Calculated properties

intermetallic RhCoPtAl (space group Pmmm), spins 120° spiral
functional: DFT (LDA)
highest spin magnetic moment among all atomic sites: 1.212 μ_B
energy relative to the state initialized with parallel spins: -12.37 meV per Co atom

dilead molybdate (space group I4mm)
functional: hybrid DFT (HSE06)
average volume per atom: 19.5 A^3/atom
measured: Pb2MoO5 (C2/m): volume 17.19 Å³/atom (293 K, diffraction)

TiSn3S8 (space group P3m1), -2% uniaxial strain along [1-100]
functional: PBE0-1/3
calculated lowest direct bandgap: 2.667 eV

silver nickel platinum selenide Ag4NiPtSe4 (space group Cm)
functional: DFT (r2SCAN)
remark: doubtful: it includes the strain energy of another functional's geometry
formation enthalpy: -0.17 eV per atom

Ga5AlN2As4 (space group Cm), +1.5% uniaxial strain along [001]
functional: DFT (LDA)
mean density of states in a window of roughly ±0.4 eV centred on EF: 0.037 states/eV per atom

Mo2SSe3 (space group Pm), on the lattice of Hf2SSe3
functional: r²SCAN+rVV10
mean density of states in a window of roughly ±0.2 eV centred on EF: 0.496 states/eV per atom

intermetallic WMo5 (space group P-3m1)
functional: DFT (PBEsol)
mean density of states in a window of roughly ±0.2 eV centred on EF: 0.627 states/eV per atom

cesium rubidium strontium hydride CsRbSrH4 (space group Cmcm)
functional: AM05
lowest zone-center optical phonon frequency (negative if imaginary): -89.90 1/cm

intermetallic MnFe (space group Cmmm), +1.2% biaxial strain in the (010) plane
functional: HSE12s
remark: doubtful: the run may have ended in a false, metastable or unconverged electronic or spin state
mean density of states in a window of roughly ±0.2 eV centred on EF: 0.410 states/eV per atom
degree of spin polarisation around EF: -52.53 %
highest spin magnetic moment among all atomic sites: 3.650 μ_B

Ag7Pb (space group Fm-3m)
functional: vdW-DF-C09
calculated band gap Eg: 0.00 eV

alpha-sodium antimony disulfide, started as C2/c
functional: SevenNet-0 (machine-learned potential)
energy relative to the C2/m phase: -15.00 meV/atom

yttrium scandium oxide YScO4 (space group Cm), -1% biaxial strain in the (001) plane
functional: hybrid DFT (HSE06)
calculated band gap Eg: 5.46 eV